formula, symmetry, case, observed, theory, remark, mean atomic volume [Å³/atom]
Hg5Zn3Se4Te4, #8, -, -, AM05, -, 30
MgCd2Y3Au2Ag, Ama2, -, -, PET-MAD-S 1.6 (machine-learned potential), -, 23
AlCr2ScO6, #146, uniaxial strain ∥ [0001]: -0.8%, -, LDA+U, -, 10
Zn2Cd2MgO5, #119, -, -, DFT (r2SCAN), -, 14
CaSnC2O6, R-3, -1.5% biaxial strain in the (0001) plane, -, DFT (LDA), -, 12
Mn4Y3Ge4, #71, -, -, PET-OMat-S (machine-learned potential), -, 18
Ni3Ta2, #129, (001)-plane biaxial strain: +0.5%, -, DFT (PBEsol), -, 13
Mo4WNb2, #42, at a pressure of 4 GPa, -, PET-OMat-S (machine-learned potential), -, 16
HfPbS3, #161, -, HfPbS3 (Pnma): volume = 23.40 Å³/atom (diffraction), DFT (r2SCAN), -, 24
Mo2NbTa3, #139, (001)-plane biaxial strain: -0.5%, -, MACE-MPA-0 (machine-learned potential), -, 17
Ga2In2NSb3, #166, -, -, hybrid DFT (HSE06), -, 22
D019 Ir3Mo, -, uniaxial strain ∥ [1-100]: +1.5%, unstrained Ir3Mo (P63/mmc): volume = 14.29 Å³/atom (diffraction), PET-OMAD-S (machine-learned potential), -, 14
CuSr2N2O8, #12, -, -, DFT (PBEsol), doubtful, 13
Mn5ZrHf4, #123, nonmagnetic calculation, -, DFT (PBEsol), -, 15
MgCaRb2Sb2, #107, -, -, DFT (PBEsol), -, 36
MoTa2O8, #35, (100)-plane biaxial strain: +1.6%, -, DFT (r2SCAN), -, 14
AgYO2, #166, -, -, DFT (PBEsol), -, 16
SnMg4SiO8, #156, -, -, MACE-MPA-0+D3(BJ) (machine-learned potential), -, 11
W2Te, C2/m, -, -, PET-OMat-S (machine-learned potential), -, 20
Zn4Sn4Te3Se5, #35, "Cmm2 site ordering, fraction of unlike pairs = 42%", -, rev-vdW-DF2, -, 28
C22H14N2, #14, -, "volume = 9.59 Å³/atom (293 K, diffraction)", HSE06+D3(BJ), -, 9
cuprite Cu2O, -, -, volume = 12.96 Å³/atom (diffraction), hybrid DFT (HSE06), -, 13
Mg3Zn5S6Se2, P3m1, -, -, DFT (PBEsol), -, 21
NbRb3O4, #121, (100)-plane biaxial strain: +1.5%, -, vdW-DF-C09, -, 24
Sn2SeTe, #8, uniaxial strain ∥ [100]: -0.5%, -, r²SCAN+rVV10, -, 30
Zn3Hg3CdTe7, #160, -, -, Stillinger-Weber (force field), -, 31
NiPd2Fe8Mn, #25, -, -, MACE-MPA-0 (machine-learned potential), -, 12
Ca2AlGaN2, Pmma, -, -, PET-MAD-S 1.6 (machine-learned potential), -, 16
SnCaAs2O8, #12, -, -, DFT (r2SCAN), -, 14
Ru3Cr, #221, -, -, LAK, -, 14
Nb7Mn, I4/mmm, -, -, DFT (r2SCAN), -, 17
CoNiPt2, P-1, -, -, hybrid DFT (HSE06), -, 14